crystal  symmetry  method  remark  E_f [eV atom⁻¹]  experimental value
LiNiI4  P2/m  HSE06  doubtful: it includes the strain energy of another functional's geometry  -0.68  -
trigonal Sn₄GeSi₇  P3m1, #156  optPBE-vdW  doubtful: it includes the strain energy of another functional's geometry  0.19  -
tetragonal Ba₂SrInO  P4/mmm, #123  HSE06  -  -1.28  -
monoclinic Pb₂MgMoO₆  C2/m, #12  PBEsol  -  -1.85  -
orthorhombic C₂N₂Te₃  Pnma, #62  PBEsol  doubtful: it includes the strain energy of another functional's geometry  0.61  -
orthorhombic C₂H₆Cl₅TaSe  Cmc2₁, #36  LDA  doubtful: it includes the strain energy of another functional's geometry  -0.74  -
tetragonal Li₂O  I4₁/amd, #141  N12  doubtful: it includes the strain energy of another functional's geometry  -1.42  Li2O (Fm-3m): formation enthalpy -598 kJ/mol, or -2.066 eV/atom (298 K, Kubaschewski thermochemical tables)
monoclinic SrEuGa₈  C2/m, #12  MACE-MPA-0 (machine-learned potential)  -  -0.44  -